We ran HSE06 on tetragonal F9 Fr5 Pb2 in No. 139 and found that its computed smallest direct band-gap energy Eg,dir is 4.55 eV.
We ran HSE06 on tetragonal As1 Cu1 Ga2 Te2 in No. 119 and found that its computed smallest direct band-gap energy Eg,dir is 0.86 eV, its density ρ is 5.68 g/cm3 and its decomposition energy ΔEd (compound minus competing phases) is 18 meV per atom.
We ran HSE06 on orthorhombic I1 Ir1 S1 in No. 62 and found that its computed smallest direct band-gap energy Eg,dir is 1.82 eV.
When triclinic B1 Na1 O6 Si2 in No. 1 is calculated with HSE06, the computed smallest direct band-gap energy Eg,dir is 7.12 eV.
We ran r2SCANh on MgZn3S4 in P3m1 and found that its computed smallest direct band-gap energy Eg,dir is 3.28 eV, its density ρ is 3.70 g/cm3 and its decomposition energy ΔEd (compound minus competing phases) is 55 meV per atom. Experimentally, Zn0.75Mg0.25S (alloy, P63mc) has a band gap of 3.95 eV (film, 300 K, optical transmission).
When hexagonal C1 Li2 O3 in No. 169 is calculated with PBE0, the computed smallest direct band-gap energy Eg,dir is 8.31 eV, the density ρ is 2.18 g/cm3 and the decomposition energy ΔEd (compound minus competing phases) is 16 meV per atom. As measured, C1 Li2 O3 (C2/c) has an optical gap of 7.5 eV (roughly, between 7.1 and 7.6 eV by the onset's assumed shape, at 295 K, by reflection electron energy loss spectroscopy) and a density of 2.11 g/cm³ (273 K).
When trigonal Lu2 O5 Rb1 Sc1 in No. 156 is calculated with HSE06, the computed smallest direct band-gap energy Eg,dir is 4.93 eV.
When tetragonal Fe1 Ga1 Mn1 Se4 in No. 82 is calculated with r²SCAN, the computed smallest direct band-gap energy Eg,dir is 0.88 eV.
We ran HSE06 on monoclinic O2 S1 Sb2 in No. 9 and found that its computed smallest direct band-gap energy Eg,dir is 3.42 eV and its bandgap calculated with spin–orbit coupling (SOC) is 3.15 eV.
When layered perovskite K2ZnF4 is calculated with r2SCAN0, the computed smallest direct band-gap energy Eg,dir is 9.52 eV, the density ρ is 3.46 g/cm3 and the decomposition energy ΔEd (compound minus competing phases) is -5 meV per atom.
When Na2Hg2Te3 in I213 is calculated with HSE06+D3, the computed smallest direct band-gap energy Eg,dir is 1.18 eV, the density ρ is 5.89 g/cm3 and the decomposition energy ΔEd (compound minus competing phases) is 156 meV per atom.
We ran HSE06 on orthorhombic Cs1 Cu1 Hf1 S3 in No. 63 and found that its computed smallest direct band-gap energy Eg,dir is 1.66 eV. As measured, it has a band gap of 1.7 eV (powder, diffuse reflectance).
When monoclinic F6 Rb3 Sc1 in No. 14 is calculated with HSE06, the computed smallest direct band-gap energy Eg,dir is 8.69 eV.
When hexagonal O6 Rh2 Sb1 Tl1 in No. 176 is calculated with HSE06, the computed smallest direct band-gap energy Eg,dir is 3.50 eV.
When HfF4 in Pnma is calculated with HSE06, the computed smallest direct band-gap energy Eg,dir is 8.36 eV.
We ran r2SCAN+D4 on Lu(OH)3 in R3c and found that its computed smallest direct band-gap energy Eg,dir is 4.60 eV.
When orthorhombic Au1 S1 Tl1 in No. 62 is calculated with HSE06, the computed smallest direct band-gap energy Eg,dir is 0.78 eV and the bandgap calculated with spin–orbit coupling (SOC) is 0.66 eV.
When monoclinic I5 Pd1 Rb2 in No. 12 is calculated with HSE06, the computed smallest direct band-gap energy Eg,dir is 0.89 eV.
We ran HSE06+D3 on α-BiI and found that its computed smallest direct band-gap energy Eg,dir is 1.08 eV, its density ρ is 7.43 g/cm3 and its decomposition energy ΔEd (compound minus competing phases) is 20 meV per atom. When BiI (C2/m) is measured, the band gap is 0.17 eV (roughly, a direct gap, at 80 K, by angle-resolved photoemission, on a single crystal).
When tetragonal Mn2 Mo1 N4 Na2 in No. 121 is calculated with HSE06, the computed smallest direct band-gap energy Eg,dir is 2.18 eV.
When monoclinic N1 P1 Si1 in No. 6 is calculated with HSEsol, the computed smallest direct band-gap energy Eg,dir is 2.62 eV and the density ρ is 2.92 g/cm3.
When triclinic Br1 Mo1 S1 in No. 2 is calculated with HSE06, the computed smallest direct band-gap energy Eg,dir is 1.37 eV.
We ran r²SCAN on monoclinic Ca1 F5 Na1 V1 in No. 12 and found that its computed smallest direct band-gap energy Eg,dir is 2.09 eV.
When orthorhombic Br4 Rb2 Sn1 in No. 64 is calculated with HSE06, the computed smallest direct band-gap energy Eg,dir is 1.73 eV.
We ran r²SCAN on hexagonal F1 Gd1 O1 in No. 176 and found that its computed smallest direct band-gap energy Eg,dir is 4.58 eV.
When monoclinic Ag1 Te3 in No. 14 is calculated with r²SCAN, the computed smallest direct band-gap energy Eg,dir is 0.72 eV.
We ran r²SCAN on orthorhombic B4 O7 Sr1 in No. 42 and found that its computed smallest direct band-gap energy Eg,dir is 7.10 eV.
When orthorhombic Hf1 Pb1 S3 in No. 62 is calculated with HSE06, the computed smallest direct band-gap energy Eg,dir is 2.03 eV.
When rhombohedral Ba1 C4 Cu1 Rb1 in No. 160 is calculated with HSE06, the computed smallest direct band-gap energy Eg,dir is 3.80 eV, the density ρ is 2.65 g/cm3 and the decomposition energy ΔEd (compound minus competing phases) is 340 meV per atom.
We ran r2SCAN+rVV10 on enargite-type Cu3PS4 and found that its computed smallest direct band-gap energy Eg,dir is 1.47 eV.
We ran r²SCAN on tetragonal F2 Mg1 S3 Y2 in No. 139 and found that its computed smallest direct band-gap energy Eg,dir is 1.18 eV.
When trigonal Br9 Tl3 Y2 in No. 164 is calculated with HSE06, the computed smallest direct band-gap energy Eg,dir is 4.46 eV.